InGaAl5PAs6 (Cm)
functional: PET-OMAD-S (machine-learned potential)
mean atomic volume: 23.2 Å^3/atom

YAlO3 (R32)
functional: PBEsol
mean atomic volume: 11.3 Å^3/atom
measured: YAlO3 (P63/mmc): volume 12.34 Å³/atom (diffraction)

trigonal NiSeTe (P3m1, #156)
functional: PBEsol
mean atomic volume: 19.3 Å^3/atom

monoclinic AlCd₃Mg₃ (Cm, #8)
functional: PET-OMat-S (machine-learned potential)
mean atomic volume: 21.4 Å^3/atom

L12 Co₃Pd
functional: PBE
mean atomic volume: 12.2 Å^3/atom

VNbO4 (P-421m)
functional: MACE-MPA-0 (machine-learned potential)
mean atomic volume: 11.7 Å^3/atom

orthorhombic AlF₅Fe (Immm, #71)
functional: LDA
mean atomic volume: 11.2 Å^3/atom
measured: volume 11.71 Å³/atom (diffraction)

monoclinic GeHfO₈SnZr (Pm, #6)
functional: PBE
mean atomic volume: 12.1 Å^3/atom

zinc-blende boron phosphide (F4̄3m, #216)
functional: PBE
mean atomic volume: 11.7 Å^3/atom
measured: volume 11.68 Å³/atom (diffraction)

rhombohedral BiFeMnO₆Sb (R3, #146)
functional: PBEsol
mean atomic volume: 11.8 Å^3/atom

monoclinic GeSi₂Sn (Cm, #8)
functional: GFN1-xTB (tight binding)
mean atomic volume: 24.7 Å^3/atom

HfZrN2 (C2/m)
functional: r2SCAN
mean atomic volume: 11.8 Å^3/atom

monoclinic Mg₂S₃Te₃Zn₄ (Cm, #8)
functional: PET-OMAD-S (machine-learned potential)
mean atomic volume: 24.8 Å^3/atom

NbBi (I41md)
functional: PW91
mean atomic volume: 23.5 Å^3/atom

tetragonal BaO₆SrZr₂ (I4̄2m, #121)
functional: rigid-ion Morse (force field)
mean atomic volume: 14.5 Å^3/atom

triclinic Cd₆S₅Se (P1, #1)
functional: BLYP+D3
mean atomic volume: 26.2 Å^3/atom

L10 FeNi
functional: EAM (force field)
mean atomic volume: 10.3 Å^3/atom
measured: volume 11.49 Å³/atom (diffraction)

trigonal Co₂FeSi₆ (P3̄m1, #164)
functional: PET-OMat-S (machine-learned potential)
mean atomic volume: 12.9 Å^3/atom

hcp Ru (P63/mmc)
functional: optB88-vdW
mean atomic volume: 13.9 Å^3/atom
measured: volume 13.57 Å³/atom (diffraction)

monoclinic InO₃Sc (C2/m, #12)
functional: PBEsol
mean atomic volume: 12.5 Å^3/atom

Hf2TiC3 (Immm)
functional: PBEsol
mean atomic volume: 11.5 Å^3/atom

4H-Au (P63/mmc)
functional: PBE
mean atomic volume: 18.4 Å^3/atom
measured: Au (Fm-3m): volume 16.96 Å³/atom (diffraction)

monoclinic In₄SSe₃ (Cm, #8)
functional: MACE-MPA-0+D3(BJ) (machine-learned potential)
mean atomic volume: 29.4 Å^3/atom

trigonal CdMgSe₂ (P3m1, #156)
functional: PET-OMat-S+D3(BJ) (machine-learned potential)
mean atomic volume: 27.3 Å^3/atom

trigonal Al₂Ni (P3̄m1, #164)
functional: EAM (force field)
mean atomic volume: 13.4 Å^3/atom

monoclinic BaBiPbS₆Sb (Cm, #8)
functional: PBE
mean atomic volume: 27.1 Å^3/atom

monoclinic Al₂CHf₆N (C2/m, #12)
functional: PBE
mean atomic volume: 17.1 Å^3/atom

AuAg (P-6m2)
functional: SevenNet-0 (machine-learned potential)
mean atomic volume: 18.1 Å^3/atom

galena (lead sulfide) (Fm3̄m, #225)
functional: SCAN
mean atomic volume: 26.5 Å^3/atom
measured: volume 25.86 Å³/atom (120 K, diffraction)

monoclinic Ge₃N₈SiSn₂ (Pm, #6)
functional: PET-MAD-S 1.6 (machine-learned potential)
mean atomic volume: 13.2 Å^3/atom

orthorhombic HfPtSi (Pnma, #62)
functional: PBEsol
mean atomic volume: 15.8 Å^3/atom
measured: volume 15.91 Å³/atom (diffraction)

KMnP (P4/nmm)
functional: PBE
remark: not the ground state
mean atomic volume: 25.6 Å^3/atom
measured: volume 22.77 Å³/atom (diffraction)